## Fe4Ni3 in I4/mmm, -1.2% uniaxial strain along [001]
r2SCAN results
lattice parameter along the a axis: 2.502 Å
unit-cell edge length c: 25.17 Å
mass per unit volume: 8.420 g/cc
mean NN distance: 2.484 Å
shortest Ni–X distance (X in the first shell): 2.458 Å
longest Ni–neighbour distance in the first coordination sphere: 2.502 Å

## Ba2UMnS6 in Fm-3m
PBEsol results
lattice parameter along the a axis: 9.832 Å
mass per unit volume: 5.311 g/cc
mean NN distance: 2.626 Å
shortest U–X distance (X in the first shell): 2.517 Å
longest U–neighbour distance in the first coordination sphere: 2.517 Å

## Zr2W2N3 in C2/m, -0.8% uniaxial strain along [100]
r2SCAN results
lattice parameter along the a axis: 10.71 Å
unit-cell edge length b: 3.095 Å
unit-cell edge length c: 5.487 Å
mass per unit volume: 11.39 g/cc
mean NN distance: 2.175 Å
shortest W–X distance (X in the first shell): 2.129 Å

## ZrSe3 in P21/m
HSE06+D3 results
lattice parameter along the a axis: 5.400 Å
unit-cell edge length b: 3.747 Å
unit-cell edge length c: 9.641 Å
mass per unit volume: 5.631 g/cc
mean NN distance: 2.529 Å
angle β between the conventional lattice vectors a and c: 97.25 deg
experimental value: a = 5.415, b = 3.753, c = 9.473 Å (295 K, powder X-ray diffraction, on the paper's own axes)

## HfFe2Pd9 in P4/mmm, +2% biaxial strain in the (110) plane
PBEsol results
lattice parameter along the a axis: 3.891 Å
unit-cell edge length c: 11.83 Å
mass per unit volume: 11.58 g/cc
mean NN distance: 2.703 Å
shortest Fe–X distance (X in the first shell): 2.703 Å
longest Fe–neighbour distance in the first coordination sphere: 2.799 Å

## Sc2Ti2BiSb in I4mm
r2SCAN results
lattice parameter along the a axis: 4.079 Å
unit-cell edge length c: 15.57 Å
mass per unit volume: 6.620 g/cc
mean NN distance: 2.915 Å

## C14H4S12 in P-1, at 2 GPa
HSE06+D3 results
lattice parameter along the a axis: 6.009 Å
unit-cell edge length b: 6.200 Å
unit-cell edge length c: 12.17 Å
mass per unit volume: 2.200 g/cc
mean NN distance: 1.430 Å
shortest H–X distance (X in the first shell): 1.083 Å

## Ti2WAl2 in C2/m, +2.4% biaxial strain in the (001) plane
r2SCAN results
lattice parameter along the a axis: 13.21 Å
unit-cell edge length b: 4.582 Å
unit-cell edge length c: 2.781 Å
mass per unit volume: 6.727 g/cc
mean NN distance: 2.684 Å
shortest Ti–X distance (X in the first shell): 2.739 Å

## TiPt2S6 in R-3
HSE06+D3 results
lattice parameter along the a axis: 5.972 Å
unit-cell edge length c: 17.07 Å
mass per unit volume: 5.956 g/cc
mean NN distance: 2.382 Å
shortest S–X distance (X in the first shell): 2.377 Å
longest S–neighbour distance in the first coordination sphere: 2.424 Å

## GaBN2 in P-6m2, at 1 GPa
HSE06+D3 results
lattice parameter along the a axis: 2.909 Å
unit-cell edge length c: 6.937 Å
mass per unit volume: 3.545 g/cc
mean NN distance: 1.680 Å
shortest Ga–X distance (X in the first shell): 1.680 Å
longest Ga–neighbour distance in the first coordination sphere: 1.680 Å

## FeCo4In5 in P4/mmm, -0.8% uniaxial strain along [110]
PBEsol results
lattice parameter along the a axis: 3.041 Å
unit-cell edge length c: 15.91 Å
mass per unit volume: 9.770 g/cc
mean NN distance: 2.660 Å
shortest Fe–X distance (X in the first shell): 2.733 Å
longest Fe–neighbour distance in the first coordination sphere: 3.267 Å

## SrZrFe4Ge4 in C2/m, no spin
PBEsol results
lattice parameter along the a axis: 11.00 Å
unit-cell edge length b: 4.139 Å
unit-cell edge length c: 7.388 Å
mass per unit volume: 7.339 g/cc
mean NN distance: 2.414 Å

## W2CoNiSi2 in R-3m
r2SCAN results
lattice parameter along the a axis: 3.982 Å
unit-cell edge length c: 19.06 Å
mass per unit volume: 10.31 g/cc
mean NN distance: 2.411 Å

## LaLuAl2O6 in P-3m1, at 5 GPa
HSE06 results
lattice parameter along the a axis: 3.510 Å
unit-cell edge length c: 11.30 Å
mass per unit volume: 6.388 g/cc
mean NN distance: 1.923 Å
shortest La–X distance (X in the first shell): 2.335 Å
longest La–neighbour distance in the first coordination sphere: 2.335 Å

## Cu2In2SiGeSe8 in C2
r2SCAN results
lattice parameter along the a axis: 8.234 Å
unit-cell edge length b: 10.52 Å
unit-cell edge length c: 8.233 Å
mass per unit volume: 5.073 g/cc
mean NN distance: 2.385 Å
angle β between the conventional lattice vectors a and c: 90.01 deg

## Cu2C3S3 in P-1, at 3 GPa
r2SCAN results
lattice parameter along the a axis: 3.751 Å
unit-cell edge length b: 8.043 Å
unit-cell edge length c: 8.201 Å
mass per unit volume: 3.871 g/cc
mean NN distance: 1.732 Å
shortest S–X distance (X in the first shell): 1.736 Å